We ran PBE0 on monoclinic Ca24Mg7PtO32 in #12 and found that its V/N is 13 Å³ per atom.
We ran r2SCAN+rVV10 on rhombohedral OsPt3Sb3As3Te2 in #146 and found that its V/N is 21 Å³ per atom.
When monoclinic Tc6CoIr3 in #11 is calculated with r2SCAN meta-GGA, the V/N is 14 Å³ per atom.
We ran r2SCAN meta-GGA on cubic SrSiO3 in #221 and found that its V/N is 10 Å³ per atom. In the lab, SrSiO3 (C2/c) shows a volume of 14.87 Å³/atom (293 K, diffraction).
When orthorhombic LiGeO2F in #62 is calculated with r2SCAN+rVV10, the V/N is 9 Å³ per atom.
We ran r2SCAN meta-GGA on tetragonal Ta13S2 in #139 and found that its V/N is 18 Å³ per atom.
We ran r2SCAN meta-GGA on monoclinic LiPt4Cu7 in #10 and found that its V/N is 13 Å³ per atom.
We ran r2SCAN+rVV10 on orthorhombic Ac3GaN4 in #62 and found that its V/N is 17 Å³ per atom.